{"formula": "orthorhombic ZnSe", "sg": "Pmmn", "measured": "ZnSe (F-43m): volume = 22.55 Å³/atom (diffraction)", "xc": "Stillinger-Weber (force field)", "volume [Å³/atom]": 26.9}
{"formula": "Fe3Ni3Pt", "sg": "I4mm", "xc": "DFT-PBEsol", "volume [Å³/atom]": 11.6}
{"formula": "monoclinic La3Pt2Cu4", "sg": "C2/m", "xc": "DFT-r2SCAN", "volume [Å³/atom]": 21.2}
{"formula": "tetragonal CaTiS3", "sg": "I4/mcm", "xc": "DFT-PBEsol", "volume [Å³/atom]": 19.4}
{"formula": "cubic ordered Sr0.5Ca0.5Y2O4", "sg": "F-43m", "xc": "MACE-MPA-0 (machine-learned potential)", "volume [Å³/atom]": 16.7}
{"formula": "orthorhombic ordered ZrRhIn0.25Ga0.75", "sg": "Imm2", "xc": "DFT-PBEsol", "volume [Å³/atom]": 16.9}
{"formula": "BaFeP", "sg": "P4/nmm", "xc": "DFT-PBEsol", "volume [Å³/atom]": 23.7}
{"formula": "cubic Ca4H3F5", "sg": "P-43m", "xc": "DFT-HSE06", "volume [Å³/atom]": 13.6}
{"formula": "rhombohedral MgPb3S2Se2", "sg": "R-3m", "xc": "DFT-r2SCAN", "volume [Å³/atom]": 25.7}
{"formula": "orthorhombic TiRhSi", "sg": "Pnma", "xc": "vdW-DF-cx", "volume [Å³/atom]": 14.2}
{"formula": "tetragonal TaCo4Al5", "sg": "P4/mmm", "xc": "DFT-PBEsol", "volume [Å³/atom]": 12.2}
{"formula": "tetragonal AgSbF4", "sg": "P4/mmm", "xc": "PBEsol+D3(BJ)", "volume [Å³/atom]": 14.1}
{"formula": "monoclinic Mg8In3", "sg": "C2/m", "xc": "DFT-r2SCAN", "volume [Å³/atom]": 22.3}
{"formula": "orthorhombic K2AgAuSe2", "sg": "Amm2", "xc": "MACE-MPA-0 (machine-learned potential)", "volume [Å³/atom]": 28.8}
{"formula": "Ba2Ni2Si3Ge", "sg": "Pm", "xc": "DFT-r2SCAN", "volume [Å³/atom]": 20.7}
{"formula": "orthorhombic MgGeSbAs", "sg": "I212121", "xc": "HSE12", "volume [Å³/atom]": 27.5}
{"formula": "orthorhombic NbV2Ru6Zn3", "sg": "Immm", "xc": "DFT-r2SCAN", "volume [Å³/atom]": 13.7}
{"formula": "cubic TmPtSb", "sg": "F-43m", "xc": "DFT-PBEsol", "volume [Å³/atom]": 23.1}
{"formula": "orthorhombic ordered Mo0.75W0.25Au2", "sg": "Imm2", "xc": "DFT-r2SCAN", "volume [Å³/atom]": 16.7}
{"formula": "Pd2AgSn", "sg": "Fm-3m", "xc": "DFT-PBEsol", "volume [Å³/atom]": 16.3}
{"formula": "orthorhombic Ag2SeO4", "sg": "Fddd", "measured": "volume = 14.60 Å³/atom (diffraction)", "xc": "DFT-HSE06", "volume [Å³/atom]": 15.3}
{"formula": "tetragonal MnFe2F8", "sg": "I-42m", "xc": "DFT-r2SCAN", "remark": "not the ground state", "volume [Å³/atom]": 11.5}
{"formula": "CaY3", "sg": "P63/mmc", "xc": "DFT-PBEsol", "volume [Å³/atom]": 32.6}
{"formula": "monoclinic ScGe2Sb3Te8", "sg": "Cm", "xc": "r²SCAN+rVV10", "volume [Å³/atom]": 30.2}